Simulation summary

CaInKSb₂ (Cmme); r2SCAN+rVV10; density: 3.91 g/cm³; cohesive energy: 2.90 eV/atom
BiMnO₆Ru (P4₂nm); r2SCAN meta-GGA; calculated least direct gap: 0.31 eV
orthorhombic EuMnO₃; DFT (PBE); volume: 11 Å³ per atom [measured: volume = 11.67 Å³/atom (diffraction)]
CuLi₃O₂ (Ibam); r2SCAN meta-GGA; energy of formation: -1.6 eV per atom
Cl₅K₂Mn (P4/mmm); r2SCAN linear response, mean field; mean-field Néel temperature by linear response: 280 K
F₆HfMg (P4/mmm); r2SCAN0; volume: 16 Å³ per atom
As₂MnY (P2₁/m); r2SCAN meta-GGA; energy of formation: -1.0 eV per atom
AsSeTi (Immm); r2SCAN+rVV10; net moment: 0.0 μB per atom
STl (P6̄2m); HSE06 with spin-orbit coupling; excess of the least direct gap over the band gap by HSE06 with spin-orbit coupling: 0.15 eV; narrowing of HSE06's band gap by spin-orbit coupling: 0.30 eV
Cl₅Mn₄N (I4̄); r2SCAN+U; largest atomic moment: 3.92 μB; magnetisation: 0.00 T; lead of parallel spins over the best other order: -72 meV per magnetic atom
Ruddlesden-Popper O₄Sr₂Ti (I4/mmm); r2SCAN meta-GGA; volume: 14 Å³ per atom [measured: volume = 13.58 Å³/atom (diffraction)]
F₆LiRb₂Y (Fm3̄m), start: r²SCAN; G₀W₀@r2SCAN; least direct gap by G0W0 from r2SCAN: 11.52 eV; excess of the least direct gap over the band gap by G0W0 from r2SCAN: 0.00 eV
CrNiO₃ (R3̄), start: HSE06; DFT (HSE06); band gap of the HSE06 run from which G0W0 starts: 1.89 eV
AcCuRaSe₃ (Cmcm); HSE06 hybrid DFT; calculated band gap: 2.3 eV
Br₂PtS (P4̄m2); DFT (PBE); volume: 36 Å³ per atom
CO2 (Pa-3); r2SCAN+D4; volume: 14 Å³ per atom [measured: volume = 14.82 Å³/atom (150 K, diffraction)]
ClP₆Tl (Cm); r2SCAN+rVV10; density: 3.78 g/cm³; energy above competing phases: 54 meV/atom; cohesive energy: 3.37 eV/atom
B₂RuW (Imm2); r2SCAN meta-GGA; net moment: 0.0 μB per atom
Ta₃Te (Pm3̄n); DFT (PBE); density: 14.93 g/cm³; cohesive energy: 6.62 eV/atom; states at Fermi level: 0.57 per eV per atom
LiWN2 (P63/mmc); r2SCAN meta-GGA; volume: 10 Å³ per atom
CaPt(CN)2 (Immm); r2SCAN meta-GGA; density: 4.67 g/cm³; energy above competing phases: 237 meV/atom; cohesive energy: 5.87 eV/atom
CsFeO₂ (Pnma); r2SCAN meta-GGA; density: 4.92 g/cm³; cohesive energy: 4.55 eV/atom
B₁₂Be₂Ca₃Si₂ (I4/mmm); r2SCAN meta-GGA; net moment: 0.0 μB per atom
F₆InK₂Li (Fm3̄m); r2SCAN meta-GGA; density: 3.77 g/cm³; energy above competing phases: -16 meV/atom; cohesive energy: 4.13 eV/atom
Fe₃P₄Se₂ (P2₁/c); HSE06 hybrid DFT; calculated band gap: 1.9 eV
Cl₃Cs₂Tl (P3̄m1); r2SCAN+rVV10; density: 5.01 g/cm³; energy above competing phases: 20 meV/atom; cohesive energy: 3.25 eV/atom
Na3P (Fm-3m); HSE06 hybrid DFT; calculated band gap: 1.4 eV
F₅IPb₂Sn (Cm); optB86b-vdW; volume: 20 Å³ per atom
ClCoI (P3m1); r2SCAN+U+rVV10; energy of formation: -0.6 eV per atom
double perovskite Ba₂FeMoO₆, double counting: fixed, kelvin: 600; PBEsol+DMFT at 600 K with a fixed double counting, paramagnetic; paramagnet's gap by DMFT: 0.4 eV; paramagnet's largest lasting local moment along one axis by DMFT: 3.8 μB; largest instantaneous local moment along one axis by DMFT: 3.82 μB
CuAu-type InMg; r2SCAN meta-GGA; calculated band gap: 0.0 eV
MoO₆Sr₂Ta (I4/m); HSE06 hybrid DFT; net moment: 0.0 μB per atom